compound  symmetry  system  experiment  theory  remark  result
iridium aluminum oxide (IrAlO₄)  I4₁md, No. 109  -1% uniaxial deformation along [110]  -  r²SCAN  -  lattice constant a 6.259 Å; c-axis lattice parameter 5.987 Å; density ρ 8.021 g/cm³; average distance from each atom to its closest neighbor 1.888 Å; shortest Ir–neighbor distance in the first coordination shell 1.917 Å; longest Ir–neighbour distance in the first coordination sphere 1.978 Å
TiZn2Al5  C2/m  +1% biaxial strain in the (010) plane  -  r²SCAN  -  lattice constant a 17.10 Å; b 3.845 Å; c-axis lattice parameter 3.934 Å; density ρ 4.051 g/cm³; average distance from each atom to its closest neighbor 2.650 Å; shortest Al–neighbor distance in the first coordination shell 2.574 Å
MnRu₅Al₄ intermetallic  P4/mmm, No. 123  -  -  PBEsol  -  lattice constant a 2.965 Å; c-axis lattice parameter 14.87 Å; density ρ 8.488 g/cm³; average distance from each atom to its closest neighbor 2.554 Å
C₁₀H₁₀Cl₂CdN₆O₂  P1̄, No. 2  (001) in-plane biaxial strain of -1.2%  -  HSE06+D3  -  lattice constant a 3.704 Å; b 6.407 Å; c-axis lattice parameter 14.32 Å; density ρ 2.156 g/cm³; average distance from each atom to its closest neighbor 1.277 Å; shortest H–neighbor distance in the first coordination shell 1.007 Å
copper germanide (Cu₈Ge)  I4/mmm, No. 139  (001) in-plane biaxial strain of -1%  -  r²SCAN  -  lattice constant a 7.539 Å; c-axis lattice parameter 3.732 Å; density ρ 9.097 g/cm³; average distance from each atom to its closest neighbor 2.496 Å; shortest Ge–neighbor distance in the first coordination shell 2.529 Å; longest Ge–neighbour distance in the first coordination sphere 2.587 Å
chromium manganese iodide (CrMn₂I₆)  C2/m, No. 12  -  -  r²SCAN+rVV10  -  lattice constant a 7.250 Å; b 4.053 Å; c-axis lattice parameter 20.54 Å; density ρ 5.084 g/cm³; average distance from each atom to its closest neighbor 2.852 Å; β angle of the conventional unit cell 91.93 deg
Cr₇Ga₃ intermetallic  C2/m, No. 12  -  -  r²SCAN  doubtful: two programs disagree under PBEsol  lattice constant a 13.19 Å
VWB4  Pmmm  +1% uniaxial strain along [100]  -  r²SCAN  -  lattice constant a 3.059 Å; b 3.114 Å; c-axis lattice parameter 5.240 Å; density ρ 9.250 g/cm³; average distance from each atom to its closest neighbor 1.933 Å; shortest W–neighbor distance in the first coordination shell 2.356 Å
beta-silicon nitride  -  -0.8% uniaxial deformation along [0001]  unstrained Si3N4 (β (hP14), P63/m): a = 7.608, c = 2.911 Å; unstrained Si3N4 (β, P63/m): density 3.1 g/cm³ (ceramic, hot-pressed)  PBEsol  -  lattice constant a 7.639 Å; c-axis lattice parameter 2.887 Å; density ρ 3.193 g/cm³; average distance from each atom to its closest neighbor 1.734 Å; shortest N–neighbor distance in the first coordination shell 1.734 Å; longest N–neighbour distance in the first coordination sphere 1.741 Å
Ti₃Ni₄Ge₂Si₂  Immm, No. 71  -  -  r²SCAN  -  lattice constant a 3.730 Å; b 6.334 Å; c-axis lattice parameter 12.29 Å; density ρ 6.631 g/cm³; average distance from each atom to its closest neighbor 2.395 Å; shortest Si–neighbor distance in the first coordination shell 2.288 Å
PdAu₆ intermetallic  R3̄m, No. 166  -  -  r²SCAN  -  lattice constant a 4.602 Å; c-axis lattice parameter 19.76 Å; density ρ 17.71 g/cm³; average distance from each atom to its closest neighbor 2.796 Å
ScAuAg intermetallic  P4/mmm, No. 123  -  -  r²SCAN  -  lattice constant a 3.543 Å; c-axis lattice parameter 8.815 Å; density ρ 10.50 g/cm³; average distance from each atom to its closest neighbor 2.898 Å
L21 HfCo₂Sn  -  -  a = 6.216 Å (polycrystal, powder XRD), density 11.56 g/cm³ (AlCu2Mn type, X-ray density)  PBEsol  -  lattice constant a 6.165 Å; density ρ 11.77 g/cm³; average distance from each atom to its closest neighbor 2.670 Å
OsSn₂ intermetallic  I4/mcm, No. 140  -  -  r²SCAN  -  lattice constant a 6.424 Å; c-axis lattice parameter 5.754 Å; density ρ 11.96 g/cm³; average distance from each atom to its closest neighbor 2.810 Å; shortest Os–neighbor distance in the first coordination shell 2.810 Å; longest Os–neighbour distance in the first coordination sphere 2.877 Å
Sr₂TeSe₂  I4/mmm, No. 139  under 2 GPa pressure  -  HSE06  -  lattice constant a 4.254 Å; c-axis lattice parameter 16.29 Å; density ρ 5.190 g/cm³; average distance from each atom to its closest neighbor 2.911 Å; shortest Te–neighbor distance in the first coordination shell 2.804 Å; longest Te–neighbour distance in the first coordination sphere 2.804 Å
TmMn2Ge2  I4/mmm  -1.5% biaxial strain in the (110) plane  unstrained TmMn2Ge2 (I4/mmm): a = 3.954, c = 10.823 Å (polycrystal, 300 K, powder X-ray diffraction)  PBEsol  -  lattice constant a 3.868 Å; c-axis lattice parameter 10.53 Å; density ρ 8.946 g/cm³; average distance from each atom to its closest neighbor 2.496 Å; shortest Mn–neighbor distance in the first coordination shell 2.375 Å; longest Mn–neighbour distance in the first coordination sphere 2.375 Å